PBEsol+DMFT at 600 K predicts that cubic CoO (#225) (double counting: following, kelvin: 600) has a smaller of the magnetic-ion shares of the valence and conduction band edge states in DMFT, taken as 0 when no gap exists or a wide band sets it of 0.0 % and an average long-lived magnetic moment of the Co atoms from DMFT of 2.9 μB.
r2SCAN+U gives Rb3Co2O5 (#11) (remark: the magnetic order is undecided) a saturation magnetization of 0.06 T and an E(lowest non-FM order) − E(FM) of -290 meV per magnetic atom.
r2SCAN predicts that Bi2S3 (#11) has a formation enthalpy of -0.38 eV atom⁻¹. In the lab, Bi2S3 (bismuthinite, Pnma) shows a formation enthalpy of -143.1 kJ/mol.
HSEsol predicts that HeZnTe (#216) has a volume of 20.0 Å3/atom.
HSE06 predicts that RbScCr2O8 (#12) has a theoretical smallest direct band-gap energy Eg,dir of 3.83 eV.
r2SCAN predicts that Ba3Pb3V4O16 (R3) has a volume of 15.5 Å3/atom.
HSE06 predicts that LuMoO4Cl (#2) has a theoretical energy gap of 4.11 eV.
r2SCAN gives NaLuW2O8 (#3) a formation enthalpy of -2.71 eV atom⁻¹.
derived from G0W0@HSE06 predicts that alpha-HC(NH2)2SnI3 (#38) has a G0W0 correction to the HSE06 band gap of 0.59 eV.
r2SCAN+rVV10 predicts that Cs2BeSiO4 (#5) has a bulk elastic modulus of 43 GPa.
r2SCAN predicts that BaCaSi (#62) has a net magnetic moment μ of 0.00 μB/atom.
r2SCAN predicts that TiFeCoGa (#216) has a bulk elastic modulus of 214 GPa.
the RPA on the volume (on PBEsol's orbitals) gives SrBr2 (#14) a RPA equilibrium volume of 33.40 Å3/atom. Experiment gives SrBr2 (P4/n) a volume of 32.08 Å³/atom (diffraction).
PBE predicts that CdScRe3N6 (#146) has a density ρ of 10.39 g/cm³, an energy relative to competing phases of 206 meV atom⁻¹, an atomisation energy per atom of 5.62 eV atom⁻¹ and a density of states at the Fermi level of 0.27 per eV per atom.
PBE predicts that TaIrSi (Pnma) has a net magnetic moment μ of 0.00 μB/atom.
HSE06 gives Cs2Tl5SbF10 (#99) a theoretical energy gap of 4.06 eV.
r2SCAN+D4 gives La2Cd3O2Br8 (#164) a formation enthalpy of -1.92 eV atom⁻¹.
r2SCAN predicts that LiIn2 (P63/mmc) has a formation enthalpy of -0.14 eV atom⁻¹.
r2SCAN+D4 gives P2Br3Cl4 (#146) a formation enthalpy of -0.60 eV atom⁻¹.
HSE06 with spin-orbit coupling predicts that TlAlSi2Te6 (P1) has a theoretical energy gap of 1.84 eV.
r2SCAN+rVV10 gives TiTcS2Br2 (#2) a theoretical energy gap of 0.08 eV.
r2SCAN+rVV10 gives KNi2P2 (#12) a formation enthalpy of -0.58 eV atom⁻¹.
r2SCAN predicts that Na2(BF4)F (#13) has a formation enthalpy of -2.99 eV atom⁻¹.
HSE06 predicts that Cs2GeI6 (Fm-3m) has a theoretical energy gap of 0.09 eV.